Calculated properties

[GGA-PBE] 1H-CaAlSi, (11-20) face, slab thickness = 8.4 Å: average nearest-neighbour interatomic distance = 2.687 Å, film thickness (nucleus to nucleus) = 6.765 Å, shortest interatomic contact = 2.419 Å
[GGA-PBEsol] Li3Ga2 [R-3m]: D(E) averaged from about 0.2 eV below to about 0.2 eV above EF = 0.187 states/eV per atom
[DFT-LDA] In2GaAlO6 [R3], Zn substituting for Al, 1 in 4: net magnetic moment of the simulation cell (spin only) = 1 μ_B, maximum site-projected spin moment = 0.096 μ_B
[GGA-PBEsol] ZrTiSi2 [Pmn21], Ge substituting for Si (next to 2 Si, 4 Ti and 3 Zr), 6.25% Ge: unit cell dimension a = 3.707 Å, b-axis length = 6.707 Å, unit-cell edge length c = 5.147 Å, average of the 9 shortest interatomic distances from the doping site = 2.665 Å, atomic volume change ΔΩ/Ω0 = 0.427 %
[vdW-DF-cx] beta-Ge3N4 [P63/m], Bi substituting for Ge, 1 in 12: calculated electronic gap between occupied and empty levels = 0.000 eV
[GGA-PBE] Si2GeSn [Pmm2], under -2.4% of biaxial strain in the (001) plane ({001} on the underlying tetragonal axes): unit cell dimension a = 3.997 Å, b-axis length = 4.023 Å, unit-cell edge length c = 5.969 Å
[GGA-PBE] Na3AlP2 [C2/c], neutral aluminum vacancy (VAl), relative to the pure elements, supercell of 24 atoms (remark: doubtful: it includes the strain energy of another functional's geometry): formation enthalpy = 4.07 eV
[DFT-LDA] ordered Mg0.5Zn0.5O [P-6m2], (11-20) face, slab thickness = 5.2 Å: E_vac − E_CBM = 3.92 eV
[GGA-PBEsol] ordered Hf0.5Ti0.5C [Pmmn] (remark: doubtful: it includes the strain energy of another functional's geometry): enthalpy of formation = -0.96 eV per atom
[Stillinger-Weber (force field)] Cd3SeTe2 [Cm]: cell volume per atom = 31.8 A^3/atom
[r²SCAN] NaHg2SI [P4/mmm] (remark: doubtful): D(E) averaged from about 0.4 eV below to about 0.4 eV above EF = 0.147 states/eV per atom
[GGA-PBEsol] Pd2GeSi [Pmn21], (100) surface, 5.2 Å film: E_vac − EF = 4.59 eV
[PBE+D3(BJ)] 3R-tantalum disulfide, two-dimensional structure, 2 layers thick: cleaving energy = 0.57 J/m2
[GGA-PBEsol] YGaO3 [R3c]: average high-frequency dielectric constant = 4.521, direction-averaged n(0) = 2.126, optical birefringence (extraordinary minus ordinary) = -0.061
[LDA+SOC] NaBi [P4/mmm], (101) surface, 14.1 Å film (remark: doubtful: it includes the strain energy of another functional's geometry): surface energy σ = 0.35 J/m2
[rev-vdW-DF2] CdI2-type FeBr2 [P-3m1], Sb substituting for Fe, 11.1% Sb: unit cell dimension a = 3.689 Å, unit-cell edge length c = 6.319 Å, average of the 6 shortest interatomic distances from the doping site = 2.792 Å, atomic volume change ΔΩ/Ω0 = 2.517 %
[rev-vdW-DF2] Ga2TeSe [P63mc], sheet, 2 layers: CBM effective mass = 0.13 mₑ
[GGA-PBEsol] C49 hafnium disilicide [Cmcm], (001) face, slab thickness = 3.6 Å: surface energy σ = 1.84 J/m2
[RPBE] lanthanum scandate [P2_1/m] (remark: doubtful): hole effective mass (harmonic mean over directions) = 2.352 mₑ
[r²SCAN] CoPtAl2 [P4/mmm], (110) face, slab thickness = 8.5 Å: D(E) averaged from about 0.2 eV below to about 0.2 eV above EF = 0.342 states/eV per atom, spin polarization P close to the Fermi level = 4.49 %, maximum site-projected spin moment = 1.153 μ_B
[revPBE] half-Heusler MnAuSb (remark: not the ground state): D(E) averaged from about 0.4 eV below to about 0.4 eV above EF = 0.452 states/eV per atom, spin polarization P close to the Fermi level = -29.97 %, maximum site-projected spin moment = 4.119 μ_B; vs experiment: ordered moment 4.2 μB (for Mn)
[DFT-LDA] W3Ge2Si4 [C2/m], (110) face, slab thickness = 7.6 Å: surface energy σ = 2.52 J/m2
[revPBE] Fe2CoNi [P4/mmm], (110) surface, 8.2 Å film (remark: doubtful: it includes the strain energy of another functional's geometry): surface energy σ = 1.98 J/m2
[PBE+D3(BJ)] VTeSe [P3m1], two-dimensional structure, 1-layer-thick film: cleaving energy = 0.63 J/m2